DFT results

At the MGGAC level, RbCdSb in P63/mmc, No. 194 shows an average electron effective mass of 0.10 m_e.
At the r2SCAN meta-GGA level, HfZrInAl in P4mm shows a resistivity–mean free path product in the basal plane of 9.080 10⁻¹⁶ Ω m² and a ρλ along the c-axis of 35.37 10⁻¹⁶ Ω m².
At the DFT (PBEsol) level, Nb5Pd in Cmmm (+2% biaxial strain in the (010) plane) shows a lowest zone-center optical phonon frequency (negative if imaginary) of 102.0 cm-1.
According to r2SCAN meta-GGA, Sr2ZnO2Cl2 in I4/mmm, No. 139 has an average electron effective mass of 0.40 m_e.
At the PET-OMat-S (machine-learned potential) level, ordered Hg0.5Zn0.5Se0.5Te0.5 in P3m1, No. 156 shows a volume per atom of 30 Å³/atom.
At the MACE-MPA-0 (machine-learned potential) level, Zr2CO in P4/mmm, No. 123 shows a volume per atom of 13 Å³/atom.
At the r2SCAN meta-GGA level, TiMo2 in Fmmm, No. 69 shows a calculated band gap of 0.0 eV.
According to HSE06 hybrid DFT, Rb2CdF6 in Fm-3m, No. 225 (remark: doubtful: a missing or small moment may come from starting with too little spin, or none) has an electronic DOS in a window of about ±0.2 eV centered on the Fermi energy of 0.936 states/eV per atom.
According to r2SCAN meta-GGA, MgAs2 in I4122, No. 98 has an orientation-averaged phonon thermal conductivity at 300 K of 7.155 W/mK, a κ_lat ⊥ c at 300 K of 6.144 W/mK, a κ_ph ∥ c at 300 K of 9.176 W/mK and a direction-averaged lattice contribution to the thermal conductivity at 300 K with every element isotopically pure of 7.220 W/mK.
At the DFT (PBEsol) level, ScGa4N5 in I-4m2 shows a Debye temperature Θ_D from the average sound velocity of 537.4 K.
According to AM05, VCrPt4 in Pmmm, No. 47 (+1.5% strain applied along the [010] axis) has a net magnetic moment μ of 0.2 Bohr magnetons per atom.
According to HSE03, Sr2FeO2F2 in I4/mmm has a volume per atom of 15 Å³/atom.
At the RS-DDH level, Zr2Co2BiSb in P-4m2, No. 115 ((2+2) SL) shows a calculated band gap of 1.3 eV.
According to DFT-LDA, FeO4 in I-42m, No. 121 (at p = 6 GPa) (remark: without LO-TO splitting) has a highest Γ-point phonon frequency of 1006 cm-1.
At the HSE06 hybrid DFT level, KBiF6 (potassium hexafluorobismuthate(V)) in P312, No. 149 shows an average electron effective mass of 1.56 m_e.
Measurements on YAlO3 (orthorhombic perovskite, Pnma) find a density of 5.35 g/cm³. According to HSE06 hybrid DFT, YAlO3 (yttrium monoaluminate) in Imma, No. 74 has a ρ of 5.403 g/cc, an avg. NN distance r_NN of 1.954 angstrom, an a of 5.195 angstrom, a unit cell dimension b of 7.414 angstrom, a length of lattice vector c of 5.231 angstrom and an average distance between Al and its 6 nearest neighbours of 1.890 angstrom.
At the HSE12s level, In2Sc3P2N3 in C2/m, No. 12 shows an electronic DOS in a window of about ±0.4 eV centered on the Fermi energy of 0.137 states/eV per atom.
Experiment gives unstrained InAs (F-43m) a volume of 27.79 Å³/atom (diffraction). According to vdW-DF2, wurtzite InAs in P63mc (-1.6% uniaxial strain along [0001]) has a volume per atom of 32 Å³/atom.
According to r2SCAN meta-GGA, TaVTi4Ga2 in I4/mmm, No. 139 (biaxially strained by -1% in the (001) plane) has a lowest zone-center optical phonon frequency (negative if imaginary) of 91.50 cm-1.
According to r2SCAN meta-GGA, TaGeP in P4/nmm, No. 129 has a lowest zone-center optical phonon frequency (negative if imaginary) of 89.05 cm-1.
At the DFT (PBEsol) level, Li3AgBr3I in Cm, No. 8 (remark: without LO-TO splitting) shows a highest Γ-point phonon frequency of 340 cm-1.
At the B1WC level, Mg3MoP4 in Pmn21, No. 31 (-1% strain applied along the [100] axis) shows a calculated direct band gap of 1.608 eV.
At the r2SCAN meta-GGA level, Ti3Ag in Pm-3n, No. 223 shows a lowest zone-center optical phonon frequency (negative if imaginary) of 125.0 cm-1.
At the SCAN+rVV10 level, LuZnAl in Imma, No. 74 (in the unit cell of LaZnAl) (remark: doubtful: the average over energy may be far from the value at the Fermi level itself, and can even change the other way) shows an electronic DOS in a window of about ±0.2 eV centered on the Fermi energy of 0.645 states/eV per atom.